Calculated properties

With SevenNet-l3i5+D3(BJ) (machine-learned potential), we obtain for C16H12O2 (No. 14) a volume of 9 A^3/atom. As measured, it has a volume of 9.80 Å³/atom (293 K, diffraction). Calculations on C5H13N3O3 (P-1) (-2% biaxial strain in the (001) plane) with r²SCAN+D3(BJ) yield a strain energy per atom of 1.075 meV atom⁻¹ and a half-trace of the in-plane stress tensor (compression negative) of -0.939 GPa. Calculations on Pb2Cd4Se3Te3 (Cm) with B3PW91 yield a calculated lowest direct band-gap energy E_dir of 2.002 eV. Calculations on HfSnO4 (P-4m2) (at 12 GPa) with DFT-PBEsol yield a volume of 11 A^3/atom.